Task: estimate the revTPSS result for rhombohedral ordered AlP0.2As0.8 in R3m, #160 (-0.5% biaxial strain in the (0001) plane).
Answer: volume 22.3 Å³/atom

Task: estimate the DFT-PBEsol result for monoclinic ordered Zr0.25Ti0.75O2 in Cm, #8 (-3% biaxial strain in the (010) plane).
Answer: volume 11.6 Å³/atom

Task: estimate the DFT (LDA) result for rhombohedral ordered SnSe0.5Te0.5 in R-3m, #166.
Answer: volume 28.0 Å³/atom

Task: estimate the PET-OMat-S (machine-learned potential) result for HfTiO4 in P21 (+3% uniaxial strain along [001]).
Answer: volume 11.0 Å³/atom

Q: What does DFT-PBEsol give for orthorhombic FePt2Ni in Cmmm, #65 (-1% biaxial strain in the (001) plane)?
A: The volume is 12.9 Å³/atom.

Task: estimate the PET-OMat-S (machine-learned potential) result for La2CrO6 in I-42m.
Answer: volume 16.0 Å³/atom
Measurements on La2CrO6 (C2/c) find a volume of 14.26 Å³/atom (diffraction).

Task: estimate the MACE-MPA-0 (machine-learned potential) result for hcp nickel in P63/mmc, #194 (+0.8% uniaxial strain along [1-100]).
Answer: volume 10.9 Å³/atom
When unstrained Ni (Fm-3m) is measured, the volume is 10.94 Å³/atom (293 K, diffraction).

Q: What does rigid-ion Morse (force field) give for cuprite (dicopper oxide) (at 9 GPa)?
A: The volume is 12.2 Å³/atom.
Experimentally, Cu2O (Pn-3m) at ambient pressure has a volume of 12.97 Å³/atom (diffraction).

Task: estimate the PET-OMat-S (machine-learned potential) result for Rh2Co3Cu3Al8 in Pmm2.
Answer: volume 12.7 Å³/atom

Q: What does DFT-PBEsol give for LaYCu2Sb4 in P4mm (+1.2% uniaxial strain along [100])?
A: The volume is 23.1 Å³/atom.

Q: What does Stillinger-Weber (force field) give for trigonal CdZn5S6 in P3m1, #156 (+1% biaxial strain in the (0001) plane)?
A: The volume is 20.8 Å³/atom.

Task: estimate the DFT-PBEsol result for GeSi3O8 in Immm (+1.5% biaxial strain in the (001) plane).
Answer: volume 8.5 Å³/atom